Computed values

Ca$_{8}$Zn$_{3}$Ag (No. 89) by DFT (PBEsol) (remark: without LO-TO splitting) → highest optical phonon frequency at Γ 177 1/cm
BaPdAg2 (R-3m) by PET-MAD-S 1.6 (machine-learned potential) (remark: without LO-TO splitting) → highest optical phonon frequency at Γ 178 1/cm
HgIn$_{4}$Sb$_{4}$S (No. 160), -1% uniaxial strain along [1-100] by CHGNet 0.3.0 (machine-learned potential) (remark: without LO-TO splitting) → highest optical phonon frequency at Γ 212 1/cm
Sn$_{3}$S$_{2}$Se$_{4}$ (No. 164) by rVV10 (remark: without LO-TO splitting) → highest optical phonon frequency at Γ 300 1/cm
InGa$_{3}$BSb$_{5}$ (No. 160) by DFT (PBEsol) (remark: without LO-TO splitting) → highest optical phonon frequency at Γ 525 1/cm
YPt$_{3}$P (No. 99), -1% biaxial strain in the (001) plane by HSEsol (remark: without LO-TO splitting) → highest optical phonon frequency at Γ 468 1/cm
ordered Ge$_{0.25}$Si$_{0.75}$ (No. 122) by GFN1-xTB (tight binding) (remark: without LO-TO splitting) → highest optical phonon frequency at Γ 437 1/cm [lab value: Ge0.25Si0.75 (diamond-type random alloy, Fd-3m): highest zone-centre phonon 502 cm⁻¹ (film, 300 K, Raman scattering)]
Ti$_{2}$TaMo$_{3}$ (No. 156) by MACE-MPA-0 (machine-learned potential) (remark: without LO-TO splitting) → highest optical phonon frequency at Γ 308 1/cm